First-principles data

In3GaSb3N (Pm) by PBEsol -> average nearest-neighbor distance around N (CN = 4) 2.208 Å, average nearest-neighbor distance around Sb (CN = 4) 2.777 Å
GaAlO3 (R-3), (0001) surface, 8.8 Å film by PET-OMat-S (machine-learned potential) -> surface energy γ 0.92 J m-2
HgIn2Te4 (I-42m) by SCAN -> atomic volume 35.1 Å³ per atom [observed: HgIn2Te4 (I-4): volume 33.81 Å³/atom (diffraction)]
ordered InSe0.5S0.5 (R3m) by r2SCAN+rVV10 -> electron band mass 0.13 m0
HfTiN (Pmn2_1) by PBE -> formation enthalpy -1.25 eV atom⁻¹
Na3Li3Cl4I2 (P2/m), (110) surface, 6.9 Å film by PBE (remark: doubtful: it includes the strain energy of another functional's geometry) -> surface energy γ 0.16 J m-2
Na3AgIn2 (Fd-3m) by r2SCAN+D4 (remark: doubtful: it includes the strain energy of another functional's geometry) -> formation enthalpy -0.17 eV atom⁻¹
Ge6Si (C2/m), As_{Ge} (site 4 of 6), 1/36 substitution by r²SCAN -> unit-cell edge length a 6.944 Å, lattice parameter b 3.998 Å, c-axis lattice parameter 22.84 Å, average bond length at the dopant site (4 nearest neighbors) 2.480 Å, per-atom volume change ΔV/V0 0.680 %
ordered AlAs0.5P0.5 (11-20) surface (P3m1), 9.9-Å-thick slab by PBE -> surface energy γ 0.70 J m-2
ScTaO4 (Pc), N_{O} (site 1 of 4), dopant: N, 12.5% by LDA -> cell spin magnetic moment 0.924 μ_B, largest single-site spin moment (m_max) 0.553 μ_B
GaAl3N3P (P3m1) by PET-OMAD-S (machine-learned potential) -> G_Hill 72.28 GPa, polycrystalline Young's modulus (Hill) 186.2 GPa, second-order elastic constant C11 233.0 GPa, second-order elastic constant C12 101.8 GPa, second-order elastic constant C13 89.76 GPa, second-order elastic constant C33 296.0 GPa
ordered Hf0.75Zr0.25O2 (Pmm2), N_{O} (site 3 of 6), dopant: N, 12.5% by PBEsol -> unit-cell edge length a 3.571 Å, lattice parameter b 7.310 Å, c-axis lattice parameter 5.106 Å, average bond length at the dopant site (2 nearest neighbors) 2.103 Å, per-atom volume change ΔV/V0 1.085 %
L12 Pd3Au (Pm-3m) by r²SCAN -> incompressibility 178 GPa
CrSiTe3 (R-3), nanosheet, 1L by rVV10 -> cleavage energy 0.37 J m-2
rock-salt CaO (Fm-3m), (110) surface, 13.3 Å film by vdW-DF -> electron affinity 0.79 eV [observed: CaO (Fm-3m): electron affinity 0.8 eV (approximate)]
SiC (I-4m2), Al substituting for Si, under +0.5% of biaxial strain in the (001) plane, 1 in 16 by PBE -> substitution energy 1.62 eV